| compound | symmetry | theory | remark | result | lab value |
|---|---|---|---|---|---|
| L12 PdAu3 | Pm-3m | PBE+D3 | - | lattice constant a 4.045 Å | - |
| Bi2Mo2O9 | No. 14 | r2SCAN+D3 | D3 may have made this false | lattice constant a 11.813 Å; lattice constant b 10.776 Å; lattice constant c 16.744 Å; cell angle β 134.66 degrees | - |
| rock-salt MgO | - | RPBE | - | lattice constant a 4.299 Å | a = 4.21 Å (rock-salt, 298 K) |
| CsCeCdSe3 | Cmcm | optB86b-vdW | - | lattice constant a 4.388 Å; lattice constant b 15.690 Å; lattice constant c 11.352 Å | a = 4.388, b = 15.758, c = 11.424 Å (153 K, diffraction, on the paper's own axes) |
| CsCl-type TmAu | Pm-3m | HSEsol | - | lattice constant a 3.500 Å | a = 3.52 Å (diffraction) |
| B2 CoAl | Pm-3m | PBEsol | - | lattice constant a 2.824 Å | a = 2.854 Å (β) |
| NaIn(TeO3)2 | No. 61 | AM05 | - | lattice constant a 8.220 Å; lattice constant b 13.695 Å; lattice constant c 10.759 Å | a = 8.265, b = 13.568, c = 10.673 Å (298 K, diffraction, on the paper's own axes) |
| Er-211 (BaEr2CuO5) | - | LDA | - | lattice constant a 11.864 Å; lattice constant b 5.522 Å; lattice constant c 6.943 Å | a = 12.12, b = 5.613, c = 7.093 Å (diffraction, on the paper's own axes) |
| Re4Si7 | No. 8 | r2SCAN+rVV10 | - | lattice constant a 23.103 Å; lattice constant b 3.135 Å; lattice constant c 8.277 Å; cell angle β 92.77 degrees | - |
| rock-salt CaO | Fm-3m | optB88-vdW | - | lattice constant a 4.795 Å | a = 4.811 Å |
| γ′-Fe4N | - | HSEsol | - | lattice constant a 3.776 Å | a = 3.797 Å (γ' (cubic)) |
| VOCl | No. 59 | rev-vdW-DF2 | - | lattice constant a 3.267 Å; lattice constant b 3.746 Å; lattice constant c 7.909 Å | a = 3.3, b = 3.78, c = 7.91 Å (diffraction, on the paper's own axes) |
| 3R-AgGaO2 | - | HSEsol | - | lattice constant a 2.965 Å; lattice constant c 18.383 Å | a = 2.989, c = 18.534 Å (3-layer polytype, powder) |
| CaC2-type LuC2 | No. 139 | PBE | - | lattice constant a 3.571 Å; lattice constant c 6.044 Å | a = 3.563, c = 5.964 Å (diffraction) |
| Ba6Al4(B6O13)(B6O14)(BO3)2 | P-1 | LDA | - | lattice constant a 6.941 Å; lattice constant b 13.667 Å; lattice constant c 14.509 Å; cell angle α 86.03 degrees; cell angle β 89.31 degrees; cell angle γ 83.30 degrees | - |
| WOF4 | No. 2 | RPBE | it relaxed far from the starting structure | lattice constant a 6.095 Å; lattice constant b 9.739 Å; lattice constant c 9.778 Å; cell angle α 110.04 degrees; cell angle β 89.33 degrees; cell angle γ 89.69 degrees | - |
| CaMgSi2O6 diopside | - | rVV10 | - | lattice constant a 9.843 Å; lattice constant b 8.959 Å; lattice constant c 5.304 Å; cell angle β 105.75 degrees | a = 9.752, b = 8.926, c = 5.248 Å (powder XRD, on the paper's own axes) |
| GaBr3 | No. 14 | r2SCAN | - | lattice constant a 9.022 Å; lattice constant b 5.789 Å; lattice constant c 11.230 Å | - |
| Tl2Hg3Se4 | C2/c | PBE | - | lattice constant a 12.617 Å; lattice constant b 6.976 Å; lattice constant c 14.153 Å; cell angle β 113.37 degrees | - |
| Na6Si3OS8 | P21/c | r2SCAN | - | lattice constant a 6.782 Å; lattice constant b 14.299 Å; lattice constant c 17.461 Å | - |
| LiZnN | No. 216 | vdW-DF3-opt2 | - | lattice constant a 4.881 Å | a = 4.877 Å (C1_b, ordered) |
| transjordanite (Ni2P) | - | r2SCAN+D4 | - | lattice constant a 5.793 Å; lattice constant c 3.338 Å | a = 5.86, c = 3.37 Å (C22 type) |
| AgGaTe2 | I-42d | vdW-DF3-opt2 | - | lattice constant a 6.355 Å; lattice constant c 12.176 Å | a = 6.301, c = 11.96 Å (chalcopyrite, 298 K) |
| CaCl2-type CaBr2 | No. 58 | OFR2 | - | lattice constant a 6.467 Å; lattice constant b 6.848 Å; lattice constant c 4.273 Å | a = 6.584, b = 6.871, c = 4.342 Å (diffraction, on the paper's own axes) |
| AgAsSe2 | No. 166 | rev-vdW-DF2 | - | lattice constant a 3.909 Å; lattice constant c 19.425 Å | a = 3.915, c = 20.376 Å (diffraction) |
| LuSi | No. 63 | vdW-DF3-opt2 | - | lattice constant a 4.124 Å; lattice constant b 10.213 Å; lattice constant c 3.740 Å | a = 4.15, c = 3.75 Å (on the paper's own axes) |
| C54 TiSi2 | No. 70 | r2SCAN | - | lattice constant a 4.777 Å; lattice constant b 8.228 Å; lattice constant c 8.523 Å | a = 4.8, b = 8.27, c = 8.55 Å (quoted from Rosenkranz and Frommeyer, on the paper's own axes) |
| rutile TiO2 | - | RPBE | - | lattice constant a 4.688 Å; lattice constant c 2.979 Å | a = 4.58 Å (rutile) |
| β-MnS | - | rVV10 | - | lattice constant a 5.473 Å | a = 5.61 Å (zincblende, red form) |
| NaSi3BO8 | P-1 | HSE06+D3 | - | lattice constant a 6.782 Å; lattice constant b 7.144 Å; lattice constant c 7.391 Å; cell angle α 115.73 degrees; cell angle β 100.56 degrees; cell angle γ 106.89 degrees | a = 7.839, b = 12.373, c = 6.807 Å (triclinic feldspar, B ordered in T1o, single crystal, 300 K, C-1 setting, single-crystal X-ray diffraction, on the paper's own axes) |
| KAg2PS4 | No. 121 | HSE06 | - | lattice constant a 6.618 Å; lattice constant c 8.474 Å | a = 6.647, c = 8.169 Å (diffraction) |
| trigonal Mg3Bi2 | - | r2SCANh | - | lattice constant a 4.657 Å; lattice constant c 7.386 Å | a = 4.666, c = 7.401 Å (D5_2 (La2O3 type)) |